Calculated properties

Within r2SCAN+U+rVV10, AlCa₂LiMg₁₂Ni₄O₂₀ (C2/m) is found to have a largest atom-resolved magnetic moment of 1.65 μB, a μ_0M_s of 0.00 T and an energy of the lowest non-ferromagnetic order relative to the ferromagnetic state of -106 meV per magnetic atom.
Within r²SCAN, Ba6Mg20In3 (Imm2) is found to have a largest atom-resolved magnetic moment of 0.03 μB, a μ_0M_s of 0.01 T and a magnitude of the spin polarisation P at the Fermi energy of 1 %.
Ir₃La₃O₁₁ (Pn3̄) was studied in r²SCAN (remark: the magnetic order is undecided), where its largest atom-resolved magnetic moment equals 0.48 μB, its μ_0M_s equals 0.00 T, its magnitude of the spin polarisation P at the Fermi energy equals 0.00 % and its energy of the lowest non-ferromagnetic order relative to the ferromagnetic state equals -29 meV per magnetic atom.
Fe₆Si₆V (Immm) was studied in r²SCAN (remark: the magnetic order is undecided), where its largest atom-resolved magnetic moment equals 2.19 μB, its μ_0M_s equals 0.00 T, its magnitude of the spin polarisation P at the Fermi energy equals 0.00 % and its energy of the lowest non-ferromagnetic order relative to the ferromagnetic state equals -3 meV per magnetic atom.
Within r²SCAN, FeLa₂O₄ (I4/mmm) is found to have a largest atom-resolved magnetic moment of 3.29 μB, a μ_0M_s of 0.00 T and an energy of the lowest non-ferromagnetic order relative to the ferromagnetic state of -138 meV per magnetic atom.
Rh₂Sr₃ (P4/mbm) was studied in r²SCAN, where its largest atom-resolved magnetic moment equals 0.19 μB, its μ_0M_s equals 0.03 T, its magnitude of the spin polarisation P at the Fermi energy equals 6 % and its energy of the lowest non-ferromagnetic order relative to the ferromagnetic state equals 21 meV per magnetic atom.
MnO₄Ti (P2₁2₁2) was studied in r2SCAN+U, where its largest atom-resolved magnetic moment equals 2.59 μB, its μ_0M_s equals 0.00 T and its energy of the lowest non-ferromagnetic order relative to the ferromagnetic state equals -3 meV per magnetic atom.
Ni7FeO8 (I4/mmm) was studied in r2SCAN+U, where its largest atom-resolved magnetic moment equals 3.40 μB and its μ_0M_s equals 0.16 T.
Within r²SCAN, Ni₃Y (P3m1) (remark: the magnetic order is undecided) is found to have a largest atom-resolved magnetic moment of 0.54 μB, a μ_0M_s of 0.13 T, a magnitude of the spin polarisation P at the Fermi energy of 42 % and an energy of the lowest non-ferromagnetic order relative to the ferromagnetic state of 3 meV per magnetic atom. In the lab, Ni3Y (R-3m) shows an ordered moment of 0.073 μB (for Ni, neutron diffraction) and a saturation moment per atom of 0.04 μB.
Within HSE, Bi₂Mn₃O₁₁Y (Pn3̄) (remark: the magnetic order is undecided) is found to have a largest atom-resolved magnetic moment of 2.61 μB, a μ_0M_s of 0.51 T and an energy of the lowest non-ferromagnetic order relative to the ferromagnetic state of 49 meV per magnetic atom.
MnPt4 (R-3m) was studied in r²SCAN, where its largest atom-resolved magnetic moment equals 4.13 μB, its μ_0M_s equals 0.00 T, its magnitude of the spin polarisation P at the Fermi energy equals 0.00 % and its energy of the lowest non-ferromagnetic order relative to the ferromagnetic state equals -8 meV per magnetic atom.
Within r2SCAN+U, Mn₁₁O₁₂ (P4/nmm) (remark: the magnetic order is undecided) is found to have a largest atom-resolved magnetic moment of 4.19 μB, a μ_0M_s of 0.00 T and a magnitude of the spin polarisation P at the Fermi energy of 0.00 %.
CuMnO₂ (Cmcm) was studied in r2SCAN+U, where its largest atom-resolved magnetic moment equals 3.38 μB, its μ_0M_s equals 0.00 T and its energy of the lowest non-ferromagnetic order relative to the ferromagnetic state equals -32 meV per magnetic atom. In the lab, CuMnO2 (triclinic, magnetically ordered, P-1) shows an ordered moment of 3.05 μB (powder, for Mn, earlier neutron diffraction).
Bi₁₂Ca₅GdKSr₅Zn₆ (Cm) was studied in r2SCAN+rVV10 (remark: the magnetic order is undecided), where its largest atom-resolved magnetic moment equals 7.07 μB, its μ_0M_s equals 0.09 T and its energy of the lowest non-ferromagnetic order relative to the ferromagnetic state equals -1 meV per magnetic atom.
Within r2SCAN+U+rVV10, Ni₃O₁₅Se₄ (C2/m) is found to have a largest atom-resolved magnetic moment of 1.72 μB, a μ_0M_s of 0.00 T and an energy of the lowest non-ferromagnetic order relative to the ferromagnetic state of -8 meV per magnetic atom.
Within r²SCAN, As₁₅Ga₁₅MnSe (Cm) (remark: the magnetic order is undecided) is found to have a largest atom-resolved magnetic moment of 3.79 μB, a μ_0M_s of 0.00 T, a magnitude of the spin polarisation P at the Fermi energy of 0.00 % and an energy of the lowest non-ferromagnetic order relative to the ferromagnetic state of -4 meV per magnetic atom.